crystal	space group	case	theory	volume per atom [Å3/atom]	experimental value
ScInN$_2$	P3m1, trigonal	uniaxial [1$\bar{1}$00] strain of -4.5%	AM05	14.6	-
YInO$_2$S	P4mm, tetragonal	-	DFT (LDA)	16.8	-
tetragonal LiYO$_2$	-	-	mBEEF	12.9	LiYO2 (P21/c): volume = 12.87 Å³/atom (diffraction)
AgTlSe2	R-3m	-1.2% biaxial strain in the (11-20) plane	DFT-r2SCAN	23.1	unstrained AgTlSe2 (P-31m): volume = 28.01 Å³/atom (diffraction)